Task: estimate the r2SCAN meta-GGA result for octalithium stannate (Li8SnO6) (P63cm).
Answer: bulk modulus B 76 GPa

Q: What does rSCAN give for scandium aluminum arsenide (ScAlAs2) (R-3m) (remark: doubtful: it includes the strain energy of another functional's geometry)?
A: The formation energy per atom is -0.9 eV atom⁻¹.

Task: estimate the GGA-PBE result for InGaN2 (P3m1) (remark: doubtful: it includes the strain energy of another functional's geometry).
Answer: formation energy per atom -0.2 eV atom⁻¹

Task: estimate the MACE-MPA-0 (machine-learned potential) result for MgZnSiO4 (Imma) (uniaxially strained by +2.4% along [010]).
Answer: E_strained − E_unstrained 3.409 meV/atom and uniaxial stress (+ tensile, − compressive) 4.534 GPa

Q: What does PET-OMat-S (machine-learned potential) give for GeSi2N4 (Pm)?
A: The volume is 11 Å³/atom.

In the lab, ZnS (P63mc) shows a shear modulus of 33.3 GPa (single crystal), a Young's modulus of 87.3 GPa (single crystal), a C11 of 131.2 GPa, a C12 of 66.3 GPa and a C13 of 45 GPa (wurtzite (2H), single crystal, 298 K).
Task: estimate the PBEsol+D3(BJ) result for wurtzite zinc monosulfide (P63mc).
Answer: isotropic shear modulus μ (Hill approximation) 29.58 GPa, Hill Young's modulus EH 80.05 GPa, elastic stiffness constant C11 126.8 GPa, elastic stiffness constant C12 72.89 GPa and elastic stiffness constant C13 64.08 GPa

In experiments on GaP (F-43m), the volume is 20.24 Å³/atom (diffraction).
Task: estimate the GGA-PBEsol result for rock-salt GaP (Fm-3m).
Answer: volume 17 Å³/atom

Task: estimate the PET-MAD-S 1.6 (machine-learned potential) result for hafnium germanide (Hf2Ge) (I4/mcm) (+1.5% (100) biaxial strain).
Answer: volume 19 Å³/atom

Q: What does GGA-PBE give for Ti4AlGeC2 (P-6m2) (remark: doubtful: it includes the strain energy of another functional's geometry)?
A: The formation energy per atom is -0.8 eV atom⁻¹.

Task: estimate the DFT-LDA result for Mg2AsI (R3m) (+1.5% uniaxial strain along [11-20]).
Answer: computed energy gap 0.4 eV

Q: What does AM05 give for Ba2ZrPbO6 (P4/mmm) (on the lattice of Ba2TiPbO6)?
A: The computed smallest direct gap is 1.170 eV.

Q: What does GGA-PBEsol give for sodium indate (NaInO2) (R-3m) (remark: without LO-TO splitting)?
A: The top zone-centre optical mode is 532 cm⁻¹.

Q: What does GGA-PBE give for gallium antimonate (GaSbO4) (P3121)?
A: The formation energy per atom is -1.4 eV atom⁻¹.

Task: estimate the PBE+D3(BJ) result for W4Se5Te3 (P3m1).
Answer: volumetric mass density 9.772 g cm⁻³, average nearest-neighbor distance ⟨dNN⟩ 2.602 Å, a 3.359 Å, lattice parameter c 26.31 Å and average distance from the W site to its 6 nearest neighbors 2.609 Å

Task: estimate the LAK result for scandium gallium nitride (Sc4GaN5) (C2/m) (remark: doubtful: it includes the strain energy of another functional's geometry).
Answer: formation energy per atom -1.7 eV atom⁻¹

Q: What does GGA-PBE give for the Fe-Co-Ni compound Fe2Co3Ni3 (P-4m2)?
A: The net magnetic moment μ is 1.5 μ_B/atom.